Simulation summary

| Compound | Symmetry | System | Method | Result | measured |
|---|---|---|---|---|---|
| HgZnSe₂ | P3m1 | +2% [0001] uniaxial strain, lateral dimensions fixed | Stillinger-Weber (force field) | lowest ω_opt(Γ) (< 0 if imaginary) 59.58 1/cm | - |
| Mg₂ZnHgSTe₃ | Pmm2 | - | MACE-MPA-0 (machine-learned potential) | mean atomic volume 31.2 Å³ per atom | - |
| Al₄AsPSb₂ | Pm | - | HSE06@PBE | calculated electronic band gap 1.32 eV | - |
| Ti₂SiGe | Pmmm | (001) in-plane biaxial strain of +1% | PET-OMat-S (machine-learned potential) | ΔE vs. the undeformed cell 2.402 meV atom⁻¹; average in-plane stress (tensile positive) 2.421 GPa | - |
| RuSe₂ | P6₃/mmc | - | PBE+rVV10L | electronic DOS in a window of about ±0.2 eV centered on the Fermi energy 1.009 states/eV per atom; ΔE relative to the pyrite structure 323.1 meV atom⁻¹ | - |
| SnSi₆C₇ | R3m | pressure: 2 GPa | r2SCAN meta-GGA | conduction-band effective mass 0.44 m₀ | - |
| AlAg | C2/m | - | PET-MAD-S 1.6 (machine-learned potential) | mean atomic volume 16.4 Å³ per atom | AlAg (R-3m): volume = 17.18 Å³/atom (diffraction) |
| SbNbO₄ | Cmmm | - | GW (G₀W₀@LDA) | calculated electronic band gap 0.89 eV | SbNbO4 (Pna21): band gap = 3.12 eV (powder) |
| Cd₂HgS₂Se | P3m1 | (0001) in-plane biaxial strain of +0.8% | PET-MAD-S 1.6 (machine-learned potential) | mean atomic volume 27.0 Å³ per atom | - |
| Ga₅Sc₃N₈ | P3m1 | - | PET-OMat-S (machine-learned potential) | elastic tensor component C44 52.40 GPa; Poisson's ratio (Voigt–Reuss–Hill average) 0.304; aggregate compressional wave velocity VP 7.051 km s⁻¹; isotropic aggregate VS 3.738 km s⁻¹; θD from the mean sound velocity 530.8 K | - |
| HfSiO₄ | P-3m1 | - | DFT (PBE) | ΔHf -2.80 eV per atom | HfSiO4 (I41/amd): formation enthalpy = -2050 kJ/mol (powder, 298 K, drop solution calorimetry) |
| Pb2SnHf3O9 | P4/mmm | - | DFT (PBE) | mass density 9.406 g cm⁻³; mean nearest-neighbor separation 2.244 angstrom; cell parameter a 4.148 angstrom; c-axis lattice parameter 12.44 angstrom; average distance from the Hf site to its 6 nearest neighbors 2.074 angstrom | - |